Calculated properties

formula & symmetry & case & method & result & observed \\
\hline
Rh3Cu & Pmmm & - & AM05 & density of states within about 0.2 eV of the Fermi energy 1.258 states/eV per atom; average Fermi velocity 2.882 10⁵ m/s & - \\
orthorhombic Ag2SO4 & Fddd & -1% biaxial strain in the (100) plane & PBEsol & CBM effective mass 0.48 m_0 & - \\
α-PbO2-type GeO2 & Pbcn & - & PBEsol & orientationally averaged effective hole mass (harmonic average) 0.637 m_0 & - \\
L12 Pt₃In & #221 & under biaxial strain of -1.6% in the (111) plane & SevenNet-l3i5 (machine-learned potential) & V/N 16.4 Å³/atom & unstrained Pt3In (Pm-3m): volume 15.86 Å³/atom (diffraction) \\
GeSn₅N₈ & #216 & -1.5% axial strain in the [001] direction & SCAN & calculated E_gap 0.72 eV & - \\
TaW₃Si₈ & #12 & +1% axial strain in the [100] direction & PET-MAD-S 1.6 (machine-learned potential) & strain energy E_s 1.715 meV per atom; uniaxial tensile stress (negative in compression) 4.059 GPa & - \\
Li2MgSn & Fm-3m & - & PBEsol & ΔE_f -0.39 eV atom⁻¹ & - \\
CePrH₄ & #166 & - & PET-OMat-S (machine-learned potential) & V/N 13.9 Å³/atom & - \\